We ran DFT (r2SCAN) on the V_{Cu}^{×} defect in Mg2NiCu3 (space group R-3m, no. 166) (24-atom simulation cell) and found that its mean outward shift of the defect site's first shell of neighbours is -0.034 Å and its largest shift of a host atom is 0.054 Å.

When a thin (0001)-oriented layer of Ag3Ga2 (thickness of about 11 Å, with substitution of the outermost Ga by Sn) is calculated with DFT (r2SCAN) (remark: doubtful: the cells may differ in a second way, such as a distortion that only some of them made, so their differences needn't come from the stated change), the density of states within about 0.2 eV of the Fermi level is 0.327 states/eV per atom.

We ran HISS on the Ga_{Ti}^{×} defect (next to 2 Ga, 4 Ir and 8 Ti) in Ti5IrGa2 (space group I4/mmm, no. 139) (32-atom simulation cell) and found that its density of states within about 0.4 eV of the Fermi level is 0.482 states/eV per atom.

We ran HSE12s on Ba2AuCu (space group Fm-3m, no. 225) and found that its computed band gap is 0.0 eV.

We ran vdW-DF2 on the (101) face of scheelite-type calcium molybdate (14.2 Å thick film) and found that its ionization potential is 6.7 eV.

When ordered Hf0.25Ti1.75N (space group Imm2, no. 44) is calculated with DFT (PBEsol), the bulk modulus is 215 GPa.

We ran hybrid DFT (HSE06) on the (11-20) face of NiCu4Al2 (space group R3m, no. 160) (5.3 Å thick film) and found that its density of states within about 0.2 eV of the Fermi level is 0.340 states/eV per atom.

We ran TM on the Rh_{Si} defect (site 5 of 5) in SiC (silicon carbide) (space group P3m1, no. 156) (substitution level 1/20) (remark: doubtful: it includes the strain energy of another functional's geometry) and found that its substitution energy is 4.4 eV.

When the Lu_{Nb} defect in L12 NbRu3 (space group Pm-3m, no. 221) (substitution level 1/8) is calculated with optB88-vdW (remark: doubtful: it includes the strain energy of another functional's geometry), the substitution energy is 0.6 eV.

When a neutral Al interstitial in In3AlPAs3 (space group Pm) (32-atom cell) is calculated with mBEEF, the computed widest gap near the Fermi level is 0.588 eV and the computed gap between filled and empty levels is 0.000 eV.

In experiments on InAs (wurtzite, P63mc), the band gap is 0.44 eV (nanostructure, 300 K, polarized photocurrent spectroscopy). We ran hybrid DFT (HSE06) on wurtzite indium(III) arsenide and found that its computed band gap is 0.4 eV.

We ran r2SCAN-L on ordered Sr0.8Ca0.2O (space group I4/m, no. 87) and found that its hole mass (harmonic mean over directions) is 0.910 m_e.